PtNiGeSi [Pm], at 5 GPa | PBEsol | unit cell dimension a: 5.404 angstrom | length of lattice vector b: 3.461 angstrom | lattice constant c: 5.808 angstrom | calculated density: 10.84 g/cm³ | ⟨d_NN⟩: 2.337 angstrom | d_min(Pt–first shell): 2.362 angstrom
VWS2Se2 [P-6m2], at 2 GPa | PBE+D3(BJ) | unit cell dimension a: 3.186 angstrom | lattice constant c: 12.03 angstrom | calculated density: 7.173 g/cm³ | ⟨d_NN⟩: 2.431 angstrom | average distance from the V site to its 6 nearest neighbors: 2.451 angstrom
L10 AuCu [#123], +2% biaxial strain in the (001) plane | EAM (force field) | lowest q = 0 optical phonon frequency ν_opt (minus sign if imaginary): 150.4 cm^-1
Cd5Li2 [#127] | PBEsol | mean atomic volume: 20 Å^3/atom
GeSi7 [Cmm2] | Tersoff (force field) (remark: without LO-TO splitting) | highest-frequency Γ mode without LO–TO splitting: 568 cm^-1
O4Sn3Zn [#221] | PBE | ΔH_f: -0.8 eV atom⁻¹
Cd4Hg2Se3Te3 [#156] | RPBE+D4+SOC | ΔH_f: -0.3 eV atom⁻¹
InS [#194] | LDA | CBM effective mass: 0.11 m0 [expt.: InS (orthorhombic, Pnnm): electron mass = 0.4 m_e]
CdO6Zn5 [#8] | PBE0@PBE | computed energy gap: 2.7 eV
InNaO2 [#166], at 20 GPa | PBE | mean atomic volume: 11 Å^3/atom
AsNi [#216] | SevenNet-l3i5 (machine-learned potential) | mean atomic volume: 19 Å^3/atom [expt.: AsNi (P63/mmc): volume = 14.07 Å³/atom (diffraction)]
AsGa3O12P2 [#5], -0.8% biaxial strain in the (001) plane | PBEsol | strain energy per atom: 0.604 meV/atom | mean biaxial stress (tension positive): -0.532 GPa
MoAg [R-3m] | EAM (force field) | bulk modulus B_0: 130 GPa
LaCrTeO6 [P-31c] | HSE06 | computed energy gap: 4.2 eV
NiAs-type CrSb | LDA | mean atomic volume: 19 Å^3/atom [expt.: volume = 19.88 Å³/atom (diffraction)]
HfSi4V3 [#6] | PET-OMAD-S (machine-learned potential) | lowest q = 0 optical phonon frequency ν_opt (minus sign if imaginary): 144.9 cm^-1
O4SnZr [#164], +0.75% biaxial strain in the (0001) plane | GW (G0W0 from PBE) | computed energy gap: 3.4 eV
ordered Ga1.5Al0.5O3 [#146] | SevenNet-0 (machine-learned potential) | mean atomic volume: 10 Å^3/atom
hcp Au [#194] | PET-OMAD-S (machine-learned potential) | mean atomic volume: 17 Å^3/atom [expt.: volume = 17.77 Å³/atom (diffraction)]
CoNi2Cu [P-6m2] | PBE | calculated density: 8.929 g/cm³ | ⟨d_NN⟩: 2.475 angstrom | unit cell dimension a: 2.505 angstrom | lattice constant c: 8.208 angstrom | average distance from the Ni site to its 12 nearest neighbors: 2.508 angstrom
AlCMoTi [#164] | r2SCAN+rVV10 | density of states within about 0.2 eV of the Fermi energy: 0.292 states/eV per atom
HfSe2, ultrathin sheet | r2SCAN | electron affinity: 4.9 eV
AsIn3P2 [#21], +1.5% uniaxial strain along [010] | PBE | strain energy per atom: 1.023 meV/atom | stress along the uniaxial loading direction (positive for tension): 0.792 GPa
ScIn2AlO6 [R3], +1% uniaxial strain along [0001] | PBEsol | CBM effective mass: 0.32 m0
GaIn3Se2Te2 [#5] | MS2 | computed energy gap: 0.0 eV
Ge2Si [#12], +1% biaxial strain in the (010) plane | Tersoff (force field) | strain energy per atom: 2.465 meV/atom | mean biaxial stress (tension positive): 1.781 GPa
GeSiO4 [Cmmm], at 6 GPa | PBE | hole effective mass (harmonic mean over directions): 1.298 m0
PbTe [Fm-3m], at 4 GPa | r2SCAN | bulk modulus B_0: 59 GPa [expt.: PbTe (Fm-3m) at ambient pressure: bulk modulus = 39.8 GPa]
HfO8Ti2Zr [#12], +0.5% biaxial strain in the (100) plane | PBE | CBM effective mass: 0.97 m0
Cl3CsTl [#225], -1% uniaxial strain along [110] | rSCAN | strain energy per atom: 0.149 meV/atom | stress along the uniaxial loading direction (positive for tension): -0.104 GPa
hexagonal Li3P | PET-OMat-S (machine-learned potential) | bulk modulus B_0: 40 GPa [expt.: bulk modulus = 30 GPa (hexagonal Na3As-type, powder, 300 K, XRD pressure-volume data)]
GeO4Ti [#47] | GW (G0W0 from PBE) | computed energy gap: 2.8 eV